Simulation summary

Within B3LYP, mercury(I) sulfate (Hg2SO4) in #13 is found to have a theoretical smallest direct band-gap energy E_g,dir of 4.34 eV.

Within r²SCAN+D4, Mg7Si4O14(OH)2 in #5 is found to have a theoretical smallest direct band-gap energy E_g,dir of 5.42 eV.

Within HSE, Pb2NbO2(SeO3)2Cl in #4 is found to have a theoretical smallest direct band-gap energy E_g,dir of 3.79 eV.

In experiments on Tl6SeI4 (P4/mnc), the band gap is 1.86 eV (tetragonal, direct). Within HSE06 with spin-orbit coupling, thallium selenoiodide (Tl6SeI4) in #128 (geometry from r2SCAN plus rVV10 nonlocal correlation) is found to have a theoretical smallest direct band-gap energy E_g,dir of 1.66 eV.

Within HSE, kosmochlor (NaCrSi2O6) is found to have a theoretical smallest direct band-gap energy E_g,dir of 4.96 eV.

rock-salt vanadium monoxide (geometry optimized at the r²SCAN+U level) was studied in G0W0@r²SCAN, where its theoretical smallest direct band-gap energy E_g,dir equals 2.68 eV.

Within HSE06+D3, La10OSe14 in #142 is found to have a theoretical smallest direct band-gap energy E_g,dir of 2.24 eV.

In the lab, Cs2HgSn3S8 (P212121) shows a band gap of 2.72 eV (orthorhombic). Cs2HgSn3S8 in #19 was studied in r²SCAN, where its theoretical smallest direct band-gap energy E_g,dir equals 2.15 eV.

Experimentally, WSe2 (P63/mmc) has a smallest direct gap of 1.69 eV (0 K, reflectance of the A exciton). 2H-tungsten diselenide in #194 (geometry from r2SCAN plus rVV10 nonlocal correlation) was studied in CAM-B3LYP, where its theoretical smallest direct band-gap energy E_g,dir equals 4.19 eV.

IrSe2 in Pnma (on the r2SCAN structure) was studied in DD-RSH-CAM, where its theoretical smallest direct band-gap energy E_g,dir equals 0.84 eV.

LiBa4Ta3O12 in P63mc was studied in HSE, where its theoretical smallest direct band-gap energy E_g,dir equals 4.73 eV.

Experiment gives Bi2Hg3S2Cl8 (C2/m) a band gap of 3.26 eV (optical measurement). Bi2Hg3S2Cl8 in #12 was studied in B3LYP, where its theoretical smallest direct band-gap energy E_g,dir equals 3.90 eV.

Measurements on TlTaS3 (Pnma) find a band gap of 0.78 eV (chain structure of edge-sharing double octahedra, powder, optical measurement). Within GLLB-SC, TlTaS3 in Pnma (on the r2SCAN structure) is found to have a theoretical smallest direct band-gap energy E_g,dir of 1.08 eV.

Within PBE+D3, Sr(N3)2 in Fddd is found to have a theoretical smallest direct band-gap energy E_g,dir of 3.71 eV.

Experimentally, BiTeI (P-3m1) has a band gap of 0.38 eV. Within DD-RSH-CAM with spin-orbit coupling, bismuth telluroiodide (BiTeI) in #156 (geometry from r2SCAN plus rVV10 nonlocal correlation) is found to have a theoretical smallest direct band-gap energy E_g,dir of 0.63 eV.

Within G0W0@HSE06, YCd4O(BO3)3 in #8 (with r2SCAN cell and atomic positions) is found to have a theoretical smallest direct band-gap energy E_g,dir of 5.00 eV.

When ZnGeN2 (Pna21) is measured, the band gap is 3.3 eV (approximate value). Within PBE0, orthorhombic zinc germanium nitride is found to have a theoretical smallest direct band-gap energy E_g,dir of 3.98 eV.

As measured, MgO (Fm-3m) has a band gap of 7.8 eV (direct). MgO in Fm-3m was studied in B3LYP, where its theoretical smallest direct band-gap energy E_g,dir equals 6.91 eV.

Bi12GeO20 in I23 was studied in HSE, where its theoretical smallest direct band-gap energy E_g,dir equals 4.03 eV.

Experiment gives Ag2WO4 (Pnn2) an optical gap of 3.22 eV (at an unstated temperature, on a commercial sample). Within PBE0, silver(I) tungstate (Ag2WO4) in #34 is found to have a theoretical smallest direct band-gap energy E_g,dir of 4.08 eV.

NaVSi2O6 in #15 was studied in revTPSS, where its theoretical smallest direct band-gap energy E_g,dir equals 0.64 eV.

As measured, CsSc(SeO3)2 (Pnma) has an optical gap of 5.2 eV (298 K, UV-vis diffuse reflectance). Within TASK, CsSc(SeO3)2 in Pnma (on the r2SCAN structure) is found to have a theoretical smallest direct band-gap energy E_g,dir of 5.42 eV.

NaSmP2S6 in #14 was studied in r²SCAN-L (remark: 4f levels left out), where its theoretical smallest direct band-gap energy E_g,dir equals 3.02 eV.

Experiment gives TiS3 (P21/m) a band gap of 1.0 eV. Within revPBE, titanium trisulfide (TiS3) in #11 is found to have a theoretical smallest direct band-gap energy E_g,dir of 0.30 eV.